First-principles data

monoclinic SnTe₂Se₆ in C2/m by r2SCAN+rVV10 → atomic volume 27.4 Å³/atom
Bi2InS4 in Pbam by r2SCAN+rVV10 → atomic volume 24.1 Å³/atom
orthorhombic Na₂Li₂B₂O₅ in Cmcm by r²SCAN → atomic volume 9.9 Å³/atom [measured: volume 10.07 Å³/atom (296 K, diffraction)]
AgZnGaS3 in Cm by r²SCAN → atomic volume 20.9 Å³/atom